Simulation summary

r²SCAN+D3(BJ) run on C18H4F4N4O4 (space group P-1) (remark: doubtful) finished: average electron effective mass = 4.08 m0
r2SCAN meta-GGA run on VTi2Si3C6 (space group P3m1) finished: atomic volume = 11.5 Å³ per atom
HSE06 hybrid DFT run on CsRbNa2SeS (space group Pmm2, orthorhombic) finished: atomic volume = 31.0 Å³ per atom
HISS+SOC run on Ca2Pt2GaSn3 (space group Cm, monoclinic), at a pressure of 0.5 GPa finished: theoretical E_gap = 0.00 eV
DFT (PBEsol) run on PbCd3S4 (space group Pm, monoclinic), (001) in-plane biaxial strain of +0.75% finished: average electron effective mass = 0.28 m0
GFN1-xTB (tight binding) run on ω-Ti, under uniaxial strain of +0.5% in the [0001] direction finished: atomic volume = 18.3 Å³ per atom [observed: unstrained Ti (P63/mmc): volume 17.66 Å³/atom (diffraction)]
DFT (PBEsol) run on NiCo3Al4 (space group P4/mmm) finished: electronic density of states near the Fermi level (within about 0.2 eV) = 0.565 states/eV per atom, polycrystalline shear modulus in the Voigt-Reuss-Hill approximation = 90.13 GPa, VRH-averaged elastic modulus E = 233.0 GPa, elastic stiffness coefficient c11 = 288.0 GPa, elastic stiffness coefficient c12 = 117.3 GPa, elastic stiffness coefficient c13 = 167.2 GPa
MACE-MPA-0 (machine-learned potential) run on ZrMnO4 (space group P21/c) finished: bulk elastic modulus = 154 GPa
r2SCAN meta-GGA run on MgHg2Zn2Te5 (space group Imm2) finished: formation energy from the elements = -0.50 eV/atom
DFT (PBEsol) run on Ta2CrMn (space group Fm-3m) finished: bulk elastic modulus = 248 GPa
HSE06 hybrid DFT run on MnPt4Zn (space group P4/mmm, tetragonal) (remark: not the ground state) finished: elastic stiffness coefficient c13 = 162.9 GPa, elastic stiffness coefficient c33 = 275.1 GPa, elastic stiffness coefficient c44 = 83.00 GPa, highest spin magnetic moment among all atomic sites = 4.344 μB, Poisson's ratio νH in the Hill approximation = 0.332, polycrystalline longitudinal elastic wave velocity vl = 4.295 km/s
DFT (PBEsol) run on Sc5As4S (space group I4/mmm, tetragonal) finished: electronic density of states near the Fermi level (within about 0.2 eV) = 0.235 states/eV per atom, polycrystalline shear modulus in the Voigt-Reuss-Hill approximation = 61.80 GPa, VRH-averaged elastic modulus E = 152.5 GPa, elastic stiffness coefficient c11 = 170.7 GPa, elastic stiffness coefficient c12 = 82.95 GPa, elastic stiffness coefficient c13 = 31.60 GPa